Calculated properties

Calculations on zavaritskite (bismuth oxide fluoride) with PBE yield a formation energy of -1.79 eV/atom.
Experiment gives NaC2N3 (P21/c) a volume of 12.49 Å³/atom (295 K, diffraction). With r2SCAN, we obtain for NaC₂N₃ [C2] a volume of 11.5 Å³/atom.
Calculations on hexagonal Cs₂AgCrCl₆ with r2SCAN yield a shear modulus of 10 GPa and a Young's modulus of 26 GPa.
Calculations on Mg₂AlSi₂N₅ [P2₁] with r2SCAN yield a calculated band gap of 4.75 eV.
Calculations on Fe₂NiIrPt [R3m] with r2SCAN yield a volume of 13.1 Å³/atom.
Calculations on Ti₃Pt [Pm-3n] with PBE yield a formation energy of -0.65 eV/atom.
With r2SCAN, we obtain for antiperovskite K₃OCl a formation energy of -1.56 eV/atom.
With r2SCAN+rVV10, we obtain for CaGdAgS₃ [C2/m] a formation energy of -1.83 eV/atom.